## AgAuIn2Bi2 (F222)
DFT (PBEsol) results
volume: 24.1 Å³ per atom

## ZrTaIr2 (Pm, monoclinic)
DFT-LDA results
volume: 16.6 Å³ per atom

## Cs3TeO4Cl (P-43m, cubic)
MACE-MPA-0 (machine-learned potential) results
volume: 30.6 Å³ per atom

## Al5C3N (P6_3mc, hexagonal), +0.5% [11-20] uniaxial strain
vdW-DF3-opt2 results
volume: 11.5 Å³ per atom
lab value: unstrained Al5C3N (P63mc): volume = 11.22 Å³/atom (diffraction)

## Zr2V2W3 (R-3m)
HSE06 hybrid DFT results
volume: 16.6 Å³ per atom

## InPb (Fddd, orthorhombic)
HISS results
volume: 28.7 Å³ per atom

## chalcostibite copper antimony disulfide (Pnma, orthorhombic), (001) biaxial strain, ε = -1.6%
r2SCAN+D3(BJ)-ATM results
volume: 20.2 Å³ per atom
lab value: unstrained CuSbS2 (Pnma): volume = 20.70 Å³/atom (diffraction)

## ZrSn2S2Se4 (P3m1, trigonal), -2.4% [0001] uniaxial strain
r2SCAN+D3(BJ) results
volume: 24.5 Å³ per atom

## Ba2Cu2MnO2Se2 (I4/mmm)
r2SCAN meta-GGA results
volume: 18.8 Å³ per atom

## Cd4Mg2STe5 (P3m1, trigonal)
HSE06 hybrid DFT results
volume: 32.9 Å³ per atom

## wurtzite-stannite Cu2CdSiSe4, +2% [100] uniaxial strain
PET-OMat-S (machine-learned potential) results
volume: 23.2 Å³ per atom

## Hf2AlC MAX phase
r2SCAN+SOC results
volume: 16.5 Å³ per atom

## SnSO (P2_12_12, orthorhombic)
SCAN+rVV10 results
volume: 18.6 Å³ per atom

## tetragonal zirconia, +1% [001] uniaxial strain
PET-MAD-S 1.6+D3(BJ) (machine-learned potential) results
volume: 11.3 Å³ per atom
lab value: unstrained ZrO2 (P42/nmc): volume = 11.13 Å³/atom (diffraction)

## Hf2Zn (I4/mmm)
OFR2 results
volume: 19.0 Å³ per atom

## W3P (Pm-3n, cubic)
DFT (PBEsol) results
volume: 14.5 Å³ per atom